rhombohedral HgZn₂In₂O₆ [No. 160]
functional: r2SCAN
mean atomic volume: 13.6 Å³ per atom

monoclinic CaZn₃Se₄ [No. 6]
functional: vdW-DF2
mean atomic volume: 28.4 Å³ per atom

tetragonal TaNiCuSi₂ [No. 119]
functional: SevenNet-0 (machine-learned potential)
mean atomic volume: 13.3 Å³ per atom

corundum-type indium sulfide, (101̄0) in-plane biaxial strain of +1%
functional: r2SCAN
mean atomic volume: 22.5 Å³ per atom
measured: unstrained In2S3 (R-3c): volume = 21.83 Å³/atom (diffraction)

rhombohedral Nb₂W₅ [No. 166], (0001) in-plane biaxial strain of +0.5%
functional: vdW-DF3-opt2
mean atomic volume: 16.4 Å³ per atom

orthorhombic Sn₂GePb₅ [No. 35], (001) in-plane biaxial strain of +3%
functional: PET-OMAD-S (machine-learned potential)
mean atomic volume: 37.7 Å³ per atom

tetragonal Ba₂HfS₄ [No. 139]
functional: PET-OMat-S (machine-learned potential)
mean atomic volume: 27.9 Å³ per atom

rhombohedral cesium iodate [No. 160]
functional: r2SCAN+D4
mean atomic volume: 20.2 Å³ per atom
measured: volume = 20.37 Å³/atom (296 K, diffraction)

orthorhombic La₂ZrScGe₂ [No. 71]
functional: HSE06
mean atomic volume: 25.9 Å³ per atom

monoclinic ZnAl₂Se₂S₂ [No. 3]
functional: LDA+U
mean atomic volume: 20.9 Å³ per atom

Ti3ZnN [Pm-3m]
functional: HISS+SOC
mean atomic volume: 13.4 Å³ per atom

orthorhombic Mg₃CaO₄ [No. 47]
functional: rigid-ion Morse (force field)
mean atomic volume: 10.7 Å³ per atom

triclinic BaPd₂Sn₂ [No. 2]
functional: r2SCAN
remark: doubtful
mean atomic volume: 25.5 Å³ per atom

orthorhombic MoTa₂NbC₄ [No. 47]
functional: r2SCAN
mean atomic volume: 11.0 Å³ per atom

ZrMoV4 [F-43m]
functional: HSE06
mean atomic volume: 15.0 Å³ per atom

tetragonal MgZnCuInS₄ [No. 82]
functional: PET-OMat-S (machine-learned potential)
mean atomic volume: 21.6 Å³ per atom